Computed values

| compound | space group | case | lab value | functional | remark | result |
|---|---|---|---|---|---|---|
| NaCdI₃ (sodium cadmium iodide) | R3̄, rhombohedral | - | - | MACE-MPA-0 (machine-learned potential) | - | bulk elastic modulus 17 GPa |
| GeF₄ (germanium tetrafluoride) | C2/c, monoclinic | - | GeF4 (I-43m): volume 16.50 Å³/atom (diffraction) | rev-vdW-DF2 | - | mean atomic volume 15.0 Å³ per atom |
| MoNi₇ intermetallic | Fm3̄m, cubic | - | - | LDA | - | D(E) averaged from about 0.2 eV below to about 0.2 eV above EF 1.368 states/eV per atom; maximum local spin moment 0.000 μ_B |
| WTiO₄ (tungsten titanium oxide) | I4₁md, tetragonal | - | - | PET-MAD-S 1.6 (machine-learned potential) | - | mean atomic volume 10.9 Å³ per atom |
| TiRh | P4/mmm | -1.5% uniaxial strain along [001] | - | r2SCAN | - | average band velocity magnitude at EF 3.491 10⁵ m/s; E_strained − E_unstrained 0.931 meV per atom; uniaxial stress (tension positive) -1.141 GPa |
| TiSi₃O₈ | P2/m, monoclinic | +0.5% (001) biaxial strain | - | optB88-vdW | - | theoretical direct band gap 1.214 eV |
| Ta2NiMo6 | C2/m | - | - | PET-OMat-S (machine-learned potential) | - | mean atomic volume 15.8 Å³ per atom |
| Mn₂Ru₃Pt₂Ni₃ intermetallic | P4/mmm, tetragonal | - | - | AM05 | - | D(E) averaged from about 0.2 eV below to about 0.2 eV above EF 1.267 states/eV per atom; spin polarization P close to the Fermi level -0.84 %; maximum local spin moment 2.755 μ_B |
| Sn₃Ge₄Si₃ | Imm2, orthorhombic | +0.75% (001) biaxial strain | - | PBEsol | - | mean atomic volume 25.4 Å³ per atom |
| NbW₃S₄Se₄ | Imm2, orthorhombic | +3% uniaxial strain parallel to [001] | - | vdW-DF-C09 | - | D(E) averaged from about 0.4 eV below to about 0.4 eV above EF 0.310 states/eV per atom |
| PdAu3Sn6 | P3m1 | -2.4% biaxial strain in the (0001) plane | - | r2SCAN | - | a 4.441 Å; lattice constant c 13.57 Å; D_calc 10.10 g cm⁻³; average nearest-neighbor distance 2.787 Å; shortest center-to-vertex distance in the Pd coordination polyhedron 2.706 Å; longest Pd–X distance (X = first-shell neighbor) 2.884 Å |
| Ni2AgS4 | P2/m | at 9 GPa | - | PET-OMAD-S (machine-learned potential) | - | mean atomic volume 15.0 Å³ per atom |
| MgSbTe₂I | C2/m, monoclinic | - | - | evGW@r2SCAN | - | theoretical direct band gap 2.201 eV |
| Mo₆SnPb intermetallic | P4/mmm, tetragonal | - | - | PET-MAD-S 1.6 (machine-learned potential) | - | bulk elastic modulus 200 GPa |
| Nd₂Ni₄AlSi₃ (neodymium nickel aluminum silicide) | P4̄m2, tetragonal | - | - | PBEsol | - | mean atomic volume 15.3 Å³ per atom |
| VCr₂ intermetallic | P2₁/m, monoclinic | - | - | r2SCAN | - | R(589 nm) 61.10 %; real part of the complex refractive index at 589 nm 4.042; 589 nm extinction coefficient 4.018; real part of the complex refractive index at 193 nm 0.662; 193 nm extinction coefficient 2.530 |
| SiO₂ (silica) | I4₁/amd, tetragonal | +0.5% uniaxial strain parallel to [100] | unstrained SiO2 (P42/mnm): optical gap 8.75 eV (single crystal, 290 K, optical absorption threshold) | PBEsol | - | theoretical direct band gap 5.748 eV |
| In₃Al₂AsSb₄ | Imm2, orthorhombic | in the In₃Ga₂AsSb₄ lattice | - | r2SCAN | - | average nearest-neighbor distance 2.706 Å; Al-site bond length averaged over the 4 nearest neighbours 2.655 Å |
| HfNbPtS₆ (hafnium niobium platinum sulfide) | P3m1, trigonal | -1% uniaxial strain parallel to [112̄0] | - | rev-vdW-DF2 | - | D(E) averaged from about 0.2 eV below to about 0.2 eV above EF 0.287 states/eV per atom; E_strained − E_unstrained 0.944 meV per atom; uniaxial stress (tension positive) -1.431 GPa |
| CrPt₃ intermetallic | I4/mmm, tetragonal | uudd state | CrPt3 (Pm-3m): ordered moment 2.88 μB (for Cr, polarized neutron diffraction) | TM | - | D(E) averaged from about 0.4 eV below to about 0.4 eV above EF 1.001 states/eV per atom; maximum local spin moment 2.431 μ_B; total energy with respect to the solution started from parallel spins -43.50 meV per Cr atom |
| CuCoGe (copper cobalt germanide) | P6̄2m, hexagonal | - | - | PET-OMat-S (machine-learned potential) | - | Hill shear modulus 44.04 GPa; VRH Young's modulus 120.0 GPa; C11 232.4 GPa; C12 105.9 GPa; C13 136.0 GPa; C33 139.2 GPa |
| C₈H₆Se₂ | P2₁/c, monoclinic | - | - | rVV10 | - | theoretical direct band gap 2.323 eV |
| SrAl2As2 | R-3m | - | - | PBEsol | - | ΔHf -0.65 eV per atom |
| FeCu₂ intermetallic | Fmmm, orthorhombic | +1.5% (001) biaxial strain | - | r2SCAN | not the ground state | theoretical band gap 0.00 eV |
| NbAu6Ag | C2/m | - | - | r2SCAN-L | - | D(E) averaged from about 0.2 eV below to about 0.2 eV above EF 0.463 states/eV per atom |
| Co₃Ni₂GeSi₄ | Amm2, orthorhombic | - | - | r2SCAN | - | a 2.790 Å; b lattice parameter 3.890 Å; lattice constant c 20.13 Å; D_calc 7.284 g cm⁻³; average nearest-neighbor distance 2.364 Å |
| Hf₂CSe | P6₃/mmc, hexagonal | +2.4% (0001) biaxial strain | - | MGGAC | - | D(E) averaged from about 0.2 eV below to about 0.2 eV above EF 0.173 states/eV per atom |
| BaSrHgP₂ (barium strontium mercury phosphide) | Cmc2₁, orthorhombic | - | - | SevenNet-l3i5 (machine-learned potential) | - | bulk elastic modulus 39 GPa |
| ZnS (zinc sulfide) | P3m1, trigonal | - | ZnS (zincblende, F-43m): band gap 3.68 eV (300 K) | r2SCAN | - | theoretical direct band gap 2.733 eV |
| Mg₄Pd₃Au intermetallic | R3̄m, rhombohedral | - | - | PET-MAD-S 1.6 (machine-learned potential) | without LO-TO splitting | highest optical phonon frequency at Γ 284 cm^-1 |
| La2Ru2CPb2 | C2/m | at 0.5 GPa | - | r2SCAN | - | D(E) averaged from about 0.2 eV below to about 0.2 eV above EF 0.515 states/eV per atom |
| Pt₃Ni intermetallic | P4/mmm, tetragonal | +1.6% strain along the [001] axis, no transverse cell relaxation | - | WC | - | net magnetic moment μ 0.36 μ_B/atom |